At the r2SCAN level, hexagonal Pt3TiSiGe [P-6m2, no. 187] shows a mean atomic volume of 15 A^3/atom.
According to PBEsol, trigonal SnAlSb [P-3m1, no. 164] has a mean atomic volume of 31 A^3/atom.
According to PBEsol, rhombohedral ordered Sc0.6In0.2Al0.2N [R3m, no. 160] has a mean atomic volume of 11 A^3/atom.
At the r2SCAN level, In2Al4P5Sb [P3m1] shows a mean atomic volume of 24 A^3/atom.
In the lab, ThN (Fm-3m) shows a volume of 17.07 Å³/atom (diffraction). According to CHGNet 0.3.0 (machine-learned potential), rocksalt thorium mononitride has a mean atomic volume of 17 A^3/atom.
At the SevenNet-0 (machine-learned potential) level, trigonal Ho2CN2O2 [P-3m1, no. 164] (20 GPa) shows a mean atomic volume of 12 A^3/atom.
According to PET-OMAD-S (machine-learned potential), monoclinic ordered Sn0.5Ge0.5Si2C2 [Cm, no. 8] (12 GPa) has a mean atomic volume of 12 A^3/atom.
At the PET-OMat-S (machine-learned potential) level, Cs2SiS3 [C2/m] shows a mean atomic volume of 35 A^3/atom.
At the PBEsol level, CdZn4SSe4 [I-4m2] shows a mean atomic volume of 23 A^3/atom.
At the PBEsol level, cubic SnAlNb6C2 [Fm-3m, no. 225] shows a mean atomic volume of 16 A^3/atom.
At the r²SCAN+D3(BJ) level, NbW3S4Se4 [P-6m2] shows a mean atomic volume of 19 A^3/atom.
At the PET-MAD-S 1.6 (machine-learned potential) level, Hf4Ru5Zn [P4/mmm] (at 10 GPa) shows a mean atomic volume of 15 A^3/atom.
In experiments on Ni3Ti (P63/mmc), the volume is 11.67 Å³/atom (diffraction). At the MACE-MPA-0 (machine-learned potential) level, cubic Ni3Ti [Fm-3m, no. 225] shows a mean atomic volume of 12 A^3/atom.
At the rigid-ion Morse (force field) level, rhombohedral ordered Ba0.5Sr0.5ZrO3 [R3m, no. 160] (10 GPa) shows a mean atomic volume of 14 A^3/atom.
Experimentally, unstrained IrMo (Pmma) has a volume of 14.64 Å³/atom (diffraction). According to r2SCAN, orthorhombic IrMo [Pnma, no. 62] (uniaxial [001] strain of -3%) has a mean atomic volume of 15 A^3/atom.
At the r2SCAN level, rhombohedral ZnCd6Te7 [R3m, no. 160] shows a mean atomic volume of 34 A^3/atom.